alpha-O₄SnW, (001)-plane biaxial strain: +1%
functional: PET-OMat-S (machine-learned potential)
V/N: 14.4 Å3/atom
experiment: unstrained O4SnW (Pnna): volume = 13.65 Å³/atom (diffraction)

Br₆GaLuRb₂ [R3̄, No. 148]
functional: DFT-r2SCAN
V/N: 36.2 Å3/atom

IrNaS₂ [P6₃/mmc, No. 194]
functional: DFT-r2SCAN
V/N: 18.1 Å3/atom

HKSn [Ama2, No. 40]
functional: PET-OMAD-S (machine-learned potential)
V/N: 26.6 Å3/atom

Al₃As₂Ga₂Sb₃ [Imm2, No. 44]
functional: TM
V/N: 26.1 Å3/atom

Nb5VIn2 [I4/mmm]
functional: DFT-r2SCAN
V/N: 18.3 Å3/atom

Al₂BP₃ [P3m1, No. 156], (0001)-plane biaxial strain: -0.5%
functional: vdW-DF-cx
V/N: 17.5 Å3/atom

GaRhS [Pmn2₁, No. 31], under uniaxial strain of +1% in the [010] direction
functional: DFT-HSE06
V/N: 16.1 Å3/atom

CuGaHf [Immm, No. 71]
functional: DFT-PBEsol
V/N: 15.7 Å3/atom

Hf₃InTi₂ [Cmmm, No. 65]
functional: r2SCAN+D3(BJ)
V/N: 20.0 Å3/atom

InGa4P2As3 [R3m], at 1 GPa
functional: DFT-HSE06
V/N: 22.7 Å3/atom

Fe₂Pd₃Zn [P4/mmm, No. 123]
functional: DFT-r2SCAN
V/N: 13.8 Å3/atom

At₃Ba₄H₄I [I4mm, No. 107]
functional: r2SCAN+SOC
V/N: 30.7 Å3/atom

LuNaO₂ [P6₃/mmc, No. 194], under uniaxial strain of -1% in the [11̄00] direction
functional: DFT-r2SCAN
V/N: 13.1 Å3/atom

Mo₄Nb₃Ta [P4/mmm, No. 123]
functional: rMS-RPBEl
V/N: 16.6 Å3/atom

CaIr2SiGe [I4mm]
functional: DFT-r2SCAN
V/N: 17.3 Å3/atom

SrPd2GeP [I4mm]
functional: DFT-PBEsol
V/N: 18.2 Å3/atom

Hf₂N₃Y [P3̄m1, No. 164], under uniaxial strain of +2% in the [0001] direction
functional: DFT-PBEsol
V/N: 12.3 Å3/atom

Ba2LiAuAs2 [P-6m2]
functional: DFT-PBEsol
V/N: 26.3 Å3/atom

CGe₃HfSi₂Sn [Cm, No. 8]
functional: DFT-HSE06
V/N: 20.1 Å3/atom

AlCaSi [P4/nmm, No. 129]
functional: DFT-r2SCAN
V/N: 21.0 Å3/atom

NbRu₂V [P4/mmm, No. 123]
functional: MACE-MPA-0 (machine-learned potential)
V/N: 15.0 Å3/atom

AsGa₂Sb [P3m1, No. 156], under uniaxial strain of +1.2% in the [112̄0] direction
functional: HISS
V/N: 25.5 Å3/atom

MgO [P4₂/mnm, No. 136]
functional: DFT-PBEsol
V/N: 12.4 Å3/atom
experiment: MgO (Fm-3m): volume = 9.35 Å³/atom (300 K, diffraction)

Ag₂CdGeSeTe₃ [Cm, No. 8]
functional: B3PW91
V/N: 31.1 Å3/atom

HfSnS3Te [P3m1]
functional: vdW-DF2
V/N: 28.1 Å3/atom

Ge₃Pb₂Si [Cm, No. 8]
functional: DFT (LDA)
V/N: 25.9 Å3/atom

In₃Na₃S₅Se [P31m, No. 157], at a pressure of 1.5 GPa
functional: DFT-PBEsol
V/N: 20.8 Å3/atom

Cd₂Cs₂OSe₂ [C2/m, No. 12]
functional: OFR2
V/N: 28.6 Å3/atom

Cd₄HgSeTe₄ [I4̄, No. 82]
functional: PET-MAD-S 1.6 (machine-learned potential)
V/N: 33.9 Å3/atom

Ca₂Rh₂Zn [Immm, No. 71]
functional: DFT-r2SCAN
V/N: 20.0 Å3/atom

AgAu₂Cu [P4/mmm, No. 123]
functional: AM05
V/N: 15.4 Å3/atom